HSE run on Ti2GaC in R3m, rhombohedral, +2% [1-100] uniaxial strain, lateral dimensions fixed finished: density of states within about 0.2 eV of the Fermi level = 0.220 states/eV per atom, mean Fermi velocity = 6.065 10⁵ m/s, energy relative to the unstrained cell = 5.518 meV/atom, uniaxial stress, positive in tension = 6.429 GPa
SevenNet-0 (machine-learned potential) run on CuO in R3m, +2.4% biaxial strain in the (0001) plane finished: volume = 11.8 Å³/atom; vs measured: unstrained CuO (C2/c): volume 10.13 Å³/atom (diffraction)
r²SCAN run on RhCo3Al4 in P4/mmm, tetragonal, under uniaxial strain of +1.5% in the [001] direction finished: volume = 11.8 Å³/atom
HSE run on IrPd3 in Pm-3m, cubic (remark: doubtful) finished: mean Fermi velocity = 5.554 10⁵ m/s
HSE06+D3(BJ) run on PtTa2Te6 in C2/m, monoclinic, at 2 GPa finished: density of states within about 0.2 eV of the Fermi level = 0.287 states/eV per atom
r²SCAN run on Ti8Ir in I4/mmm, tetragonal, at 12 GPa finished: volume = 15.2 Å³/atom
r²SCAN run on cubic perovskite strontium stannate finished: volume = 13.5 Å³/atom; vs measured: SrSnO3 (Pnma): volume 13.13 Å³/atom (diffraction)
PET-OMat-S (machine-learned potential) run on CdZn4S2Se3 in R3m finished: energy of formation = -0.71 eV/atom
GGA-PBEsol run on TaAg2 in Immm, orthorhombic finished: volume = 16.7 Å³/atom
LDA run on CaCoCuSi2 in I-4m2, tetragonal finished: density of states within about 0.2 eV of the Fermi level = 0.656 states/eV per atom
SCAN run on ZrHfMoN3 in I4mm, tetragonal finished: density of states within about 0.2 eV of the Fermi level = 0.445 states/eV per atom
r²SCAN run on Ta2W3 in I4/mmm, tetragonal finished: elastic constant C33 = 434.4 GPa, elastic constant C44 = 94.04 GPa, Poisson's ratio (Hill average) = 0.326, longitudinal speed of sound in a polycrystal = 4.753 km/s, transverse speed of sound in a polycrystal = 2.416 km/s, elastic Debye temperature = 315.9 K; vs measured: Ta0.40W0.60 (alloy, A2 (bcc), Im-3m): Debye temperature 317 K (calorimetric, low-temperature limit)
GGA-PBEsol run on FeB-type MnB in Pnma, spins up-down-up-down finished: largest spin moment on one atom = 1.071 μB, energy relative to the parallel start = 147.2 meV per Mn atom, density of states within about 0.4 eV of the Fermi level = 1.063 states/eV per atom
GGA-PBEsol run on Ag2CuInS4 in I-42m, tetragonal, (001) biaxial strain, ε = -0.8% finished: volume = 21.2 Å³/atom
GGA-PBEsol run on lanthanum diantimonide in P4/nmm, tetragonal finished: density of states within about 0.4 eV of the Fermi level = 0.659 states/eV per atom
r²SCAN run on Ba4NiAgO8 in Cmmm finished: net moment = 0.05 μB/atom
GGA-PBEsol run on Sc6LuGaO in F-43m finished: density of states within about 0.2 eV of the Fermi level = 0.899 states/eV per atom
HSE run on LaMnSbO6 in P312, trigonal, at 6 GPa (remark: doubtful) finished: mean electron mass = 1.85 m_e
r²SCAN-L run on Hf2Mo3 in R-3m, rhombohedral finished: density of states within about 0.2 eV of the Fermi level = 0.940 states/eV per atom
LDA run on titanium trisulfide in P21/m, monoclinic, +1.5% [010]/[001] shear strain finished: energy relative to the unstrained cell = 0.345 meV/atom, shear stress = 0.419 GPa
BLYP+D3(BJ) run on Si2H2Cl4 in P21/c, monoclinic, at 4 GPa (remark: without LO-TO splitting) finished: top optical phonon = 2315 cm-1
r²SCAN run on In4Al2P3As3 in P3m1, trigonal, cell parameters taken from In4Ga2P3As3 finished: mean distance to the nearest neighbour = 2.489 Å, mean distance from the Al site to its 4 nearest neighbours = 2.462 Å
mBEEF run on Bi2Sb2Te3 in R-3m, rhombohedral (remark: doubtful: it includes the strain energy of another functional's geometry) finished: energy of formation = -0.07 eV/atom
GGA-PBEsol run on SrZn7O8 in P3m1, trigonal finished: computed smallest direct gap = 0.909 eV
GGA-PBEsol run on Y2CoMoO6 in R-3, rhombohedral (remark: not the ground state) finished: lowest optical phonon at the zone centre (negative if imaginary) = -92.84 cm⁻¹
HSE run on Co2Pt4AuCu in P4mm, +1.5% biaxial strain in the (110) plane finished: computed band gap = 0.00 eV
r²SCANh run on lead metasilicate in Pmmn, orthorhombic, cell parameters taken from PbCO3 finished: computed smallest direct gap = 4.842 eV, median energy of the optical transitions = 8.763 eV
r²SCAN run on Pt5Ni in Cmmm finished: density of states within about 0.2 eV of the Fermi level = 1.308 states/eV per atom, spin polarisation near the Fermi level = -32.08 %, largest spin moment on one atom = 1.072 μB
r²SCAN run on Mo3Hf2Ta3C8 in P2/m finished: bulk modulus = 318 GPa
GGA-PBEsol run on Mn2HfTeO8 in Cmmm, no spin finished: energy relative to the ferromagnetic start = 1033 meV per Mn atom
CHGNet 0.3.0+D3(BJ) (machine-learned potential) run on Bi3NbO7 in C2221, orthorhombic, (010) biaxial strain, ε = +1.6% finished: volume = 15.1 Å³/atom
MACE-MPA-0+D3(BJ) (machine-learned potential) run on In2AsPO6 in R3m, rhombohedral finished: energy of formation = -1.64 eV/atom